Computed values

* Mg4PCl5 in #12: r²SCAN r2SCAN electronic dielectric constant 3.53
* PbCd2Br6 in #166: r²SCAN r2SCAN electronic dielectric constant 4.13
* MgAlBO4 in #62: r²SCAN r2SCAN electronic dielectric constant 2.82
* Ba2As2O7 (barium pyroarsenate) in #62: r²SCAN r2SCAN electronic dielectric constant 2.82
* SrIF (strontium fluoroiodide) in #62: r²SCAN r2SCAN electronic dielectric constant 3.21
* Na3Sc2O4F in R-3m: r²SCAN r2SCAN electronic dielectric constant 3.18
* Ba2P2O7 (dibarium diphosphate) in #15: r²SCAN r2SCAN electronic dielectric constant 2.78
* CuAu-type copper indium telluride: r²SCAN r2SCAN electronic dielectric constant 11.88; vs observed: CuInTe2 (chalcopyrite, I-42d): electronic permittivity = 9.2
* Mg2Al2O5 in #164: r²SCAN r2SCAN electronic dielectric constant 2.94
* Zn6S5 in I-4m2: r²SCAN r2SCAN electronic dielectric constant 5.61
* KCl3 (potassium trichloride) in #165: r²SCAN r2SCAN electronic dielectric constant 3.26
* cubic perovskite barium tin oxide: r²SCAN r2SCAN electronic dielectric constant 4.31; vs observed: electronic permittivity = 4.3 (cubic perovskite, single crystal, 300 K, spectroscopic ellipsometry)
* 2H-CuInO2 in P63/mmc: r²SCAN r2SCAN electronic dielectric constant 4.98
* rhombohedral lanthanum aluminum oxide in #167: r²SCAN r2SCAN electronic dielectric constant 4.40; vs observed: electronic permittivity = 4.51 (perovskite, single crystal, FTIR reflectivity with factorized TO-LO fit)
* PoOCl2 in P21/m: r²SCAN r2SCAN electronic dielectric constant 4.21
* HfNI in P4/nmm: r²SCAN r2SCAN electronic dielectric constant 6.35